trigonal Pt2Hf3SSe9 (P3m1), -0.5% [1-100] uniaxial strain; r²SCAN+rVV10 (remark: without LO-TO splitting); ω_max(Γ) 307 cm⁻¹
epsilon-iron, -1.5% biaxial strain parallel to (11-20); DFT (PBEsol) (remark: without LO-TO splitting); ω_max(Γ) 368 cm⁻¹
RbIBr2 (R-3m); HSE06 hybrid DFT (remark: without LO-TO splitting); ω_max(Γ) 168 cm⁻¹
tetragonal In2PBi (I-42d); PET-OMAD-S (machine-learned potential) (remark: without LO-TO splitting); ω_max(Γ) 300 cm⁻¹
8H-zinc sulphide, -0.8% biaxial strain parallel to (11-20); r2SCAN meta-GGA (remark: without LO-TO splitting); ω_max(Γ) 346 cm⁻¹ [experiment: unstrained ZnS (F-43m): highest zone-centre phonon 277 cm⁻¹ (Raman scattering at room temperature)]
tetragonal vanadium monoxide (P4/nmm); DFT (PBEsol) (remark: without LO-TO splitting); ω_max(Γ) 486 cm⁻¹
AuAg (Pmmn); r2SCAN meta-GGA (remark: without LO-TO splitting); ω_max(Γ) 156 cm⁻¹
tetragonal Al5ZrTi2 (I4/mmm); EAM (force field) (remark: without LO-TO splitting); ω_max(Γ) 275 cm⁻¹
hexagonal AgTlTe (P-6m2); DFT (PBEsol) (remark: without LO-TO splitting); ω_max(Γ) 156 cm⁻¹
monoclinic PdBaO3 (C2/m); MACE-MPA-0 (machine-learned potential) (remark: without LO-TO splitting); ω_max(Γ) 536 cm⁻¹
trigonal Sn2Mn3VC2 (P3m1); PET-OMat-S (machine-learned potential) (remark: without LO-TO splitting); ω_max(Γ) 619 cm⁻¹
cubic GaInTiY (F-43m); DFT (PBEsol) (remark: not the ground state; without LO-TO splitting); ω_max(Γ) 181 cm⁻¹
tetragonal IrTa2 (I4/mcm); PET-OMat-S (machine-learned potential) (remark: without LO-TO splitting); ω_max(Γ) 247 cm⁻¹
Cs2KNaOI2 (Immm), +1.2% biaxial strain in the (001) plane; r2SCAN meta-GGA (remark: without LO-TO splitting); ω_max(Γ) 278 cm⁻¹
rhombohedral GaIn3ScN5 (R3m); HSE06 hybrid DFT (remark: without LO-TO splitting); ω_max(Γ) 701 cm⁻¹
cubic W5Cr3 (Im-3m); PET-OMat-S (machine-learned potential) (remark: without LO-TO splitting); ω_max(Γ) 288 cm⁻¹